With BEEF-vdW, we obtain for Ca3CuSn2 (P4/mmm) a cell volume per atom of 27 Å^3/atom.
With HSE, we obtain for SrNiGaGe2 (I4mm, #107) a ΔE_f of -0.5 eV per atom.
Calculations on SrSi2 (P63mc) with GGA-PBEsol yield a ΔE_f of -0.4 eV per atom. Experiment gives SrSi2 (I41/amd) a formation enthalpy of -120.9 kJ/mol (298 K, Knudsen effusion mass spectrometry and weight loss).
Calculations on CaAl2Si2-type BaMg2As2 with DFT-LDA yield a calculated smallest direct gap of 1.246 eV.